With TASK, we obtain for triclinic magnesium pyroborate a computed energy gap of 7.89 eV. With HSE06, we obtain for IIrTe (P3m1, #156) a computed energy gap of 1.15 eV. Calculations on Be<sub>6</sub>CN<sub>3</sub> (R-3m, #166) with r2SCAN yield a computed energy gap of 0.00 eV. Calculations on AgCsTe<sub>3</sub>Zr (Cmcm, #63) with HSE06 yield a computed energy gap of 0.25 eV. Calculations on Mg<sub>3</sub>O<sub>12</sub>Sc<sub>2</sub>Si<sub>3</sub> (Pnma, #62) with an optimally tuned hybrid yield a computed energy gap of 8.42 eV. Calculations on BNaO<sub>6</sub>Si<sub>2</sub> (I-4, #82) with HSE06 yield a computed energy gap of 6.37 eV. Calculations on Ba<sub>2</sub>MgO<sub>6</sub>Po (Fm-3m, #225) with HSE06 yield a computed energy gap of 2.02 eV. With HSE06, we obtain for AgIn<sub>2</sub>LiPo<sub>4</sub> (I-4, #82) a computed energy gap of 0.59 eV. With HSE06, we obtain for CsGaHg<sub>2</sub>S<sub>4</sub> (I-42m, #121) a computed energy gap of 0.39 eV. With r2SCAN+rVV10, we obtain for I<sub>4</sub>La<sub>4</sub>O<sub>4</sub>Te<sub>3</sub> (P2, #3) a computed energy gap of 1.28 eV. With HSE06, we obtain for TlBiTe<sub>2</sub> (thallium bismuth telluride) (P-3m1, #164) a computed energy gap of 0.54 eV. With r2SCAN+U, we obtain for AlMn<sub>2</sub>O<sub>6</sub>Os (P2<sub>1</sub>/c, #14) a computed energy gap of 0.69 eV. Calculations on GaMnNi (P4/nmm, #129) with r2SCAN yield a computed energy gap of 0.00 eV. With r2SCAN, we obtain for GaK<sub>2</sub>NaP<sub>2</sub> (Ibam, #72) a computed energy gap of 1.84 eV. Calculations on C<sub>4</sub>Cl<sub>6</sub> (R-3, #148) with HSE06 yield a computed energy gap of 5.62 eV. Measurements on Cd(OH)2 (P-3m1) find a band gap of 4.45 eV (nanostructure, 40 nm, optical absorption). Calculations on Cd(OH)<sub>2</sub> (cadmium hydroxide) (P-3m1, #164) with r2SCAN+rVV10 yield a computed energy gap of 2.24 eV. With HSE06, we obtain for Na<sub>2</sub>O<sub>6</sub>Sr<sub>2</sub> (I2<sub>1</sub>3, #199) a computed energy gap of 5.13 eV. With HSE06, we obtain for Br<sub>2</sub>CsCu<sub>2</sub>I (Cmcm, #63) a computed energy gap of 3.23 eV. Calculations on GaLiMn<sub>2</sub>O<sub>6</sub> (P31c, #159) with r2SCAN+U yield a computed energy gap of 2.00 eV. Calculations on Cl<sub>5</sub>Mn<sub>4</sub>N (R3, #146) with r2SCAN+U+rVV10 yield a computed energy gap of 2.81 eV. With HSE06, we obtain for LiPbBO3 (P-1) a computed energy gap of 4.16 eV. With r2SCAN+rVV10, we obtain for AuI<sub>6</sub>InRb<sub>2</sub> (P1, #1) a computed energy gap of 1.97 eV. Experimentally, Li3Bi (Fm-3m) has a band gap of 0.7 eV (thermal gap). With HSE06, we obtain for cubic lithium bismuthide (Fm-3m, #225) a computed energy gap of 0.80 eV. Calculations on CuEuP<sub>2</sub>Rh (P4/nmm, #129) with HSE06 yield a computed energy gap of 0.00 eV. Calculations on Ra2YNbO6 (Fm-3m) with r2SCANh yield a computed energy gap of 4.34 eV. With HSE06, we obtain for BiBrPbTe<sub>2</sub> (P6<sub>3</sub>mc, #186) a computed energy gap of 1.71 eV. Calculations on Ag2AuIn5Bi (P3m1) with r2SCAN yield a computed energy gap of 0.00 eV. In the lab, AlPO4 (phase not stated) shows an optical gap of 8.1 eV. With HSE06, we obtain for berlinite aluminum phosphate a computed energy gap of 7.62 eV. With GW (G0W0 from r2SCAN), we obtain for BPO<sub>4</sub> (boron phosphate) (Pc, #7) a computed energy gap of 10.94 eV. Experiment gives AlSb (F-43m) a band gap of 1.6 eV. Calculations on AlSb (Pa-3) with PBE yield a computed energy gap of 0.00 eV. Calculations on TlLaO2Cl2 (P4mm) with HSE06 yield a computed energy gap of 1.12 eV. Calculations on Ca<sub>2</sub>LiMg (Fm-3m, #225) with r2SCAN yield a computed energy gap of 0.00 eV.